| Crystal | Symmetry | Case | Method | Remark | Result | experimental value |
|---|---|---|---|---|---|---|
| NaOsCa2O6 | Fm-3m | - | PBE | - | volume per atom 13.0 Å³ per atom | - |
| PtNi3Ge2Si2 | Pm | +3% [001] uniaxial strain, lateral dimensions fixed | r2SCAN | - | electronic DOS in a window of about ±0.2 eV centered on the Fermi energy 0.314 states/eV per atom | - |
| ordered Ge0.25Si0.75O2 | Immm | -1.5% isotropic strain within the (010) plane | PET-OMat-S (machine-learned potential) | - | minimum optical phonon frequency ω_min at the Γ point (imaginary modes negative) 175.1 cm-1 | - |
| SnSi5 | P3m1 | shear strain of +3.6% between the [0001] and [11-20] directions | r2SCAN | - | nearest-neighbor distance averaged over all atoms 2.383 Å; shortest Sn–X distance (X in the first shell) 2.498 Å; longest Sn–neighbour distance in the first coordination sphere 2.597 Å | - |
| ordered Sc0.5In0.5N | P4/mmm | - | PBE | - | formation enthalpy -0.73 eV/atom | - |
| FeAu3 | Pm-3m | - | PET-OMat-S (machine-learned potential) | not the ground state | formation enthalpy 0.16 eV/atom | - |
| Mg2HfSiO6 | R3 | - | PBE | - | K_0 152 GPa | - |
| wurtzite GaSb | - | -0.5% uniaxial deformation along [0001] | MACE-MPA-0+D3(BJ) (machine-learned potential) | - | energy relative to the unstrained structure 0.230 meV per atom; uniaxial stress σ (positive in tension) -0.524 GPa | - |
| YAlO3 | R32 | at 4 GPa | HSE06 | - | computed smallest direct gap 6.012 eV | - |
| Pb2ScTaS6 | Pmma | - | PBE | - | conduction-band effective mass 0.42 m0 | - |
| rocksalt SnSe | - | - | PET-MAD-S 1.6 (machine-learned potential) | doubtful: it includes the strain energy of another functional's geometry | total energy with respect to the Pnma structure 28.17 meV per atom | - |
| TlTi5S8 | C2/m | -2.4% isotropic strain within the (001) plane | PET-OMAD-S (machine-learned potential) | - | volume per atom 17.4 Å³ per atom | - |
| InGa3Se2S2 | P3m1 | (10-10)-plane biaxial strain: +3.6%, cell clamped out of plane | HSE06@PBE | - | computed smallest direct gap 1.322 eV | - |
| InAlPAs | Pmm2 | - | LAK | doubtful: it includes the strain energy of another functional's geometry | formation enthalpy -0.53 eV/atom | - |
| MgZn3S4 | Pm | -2.4% uniaxial strain along [010] | GLLB-SC | - | computed band gap 3.99 eV | Zn0.75Mg0.25S (alloy, P63mc): band gap 3.95 eV (film, 300 K, optical transmission) |
| ZrSnSi2O8 | Immm | -4.5% isotropic strain within the (001) plane | r2SCAN | - | computed smallest direct gap 4.028 eV | - |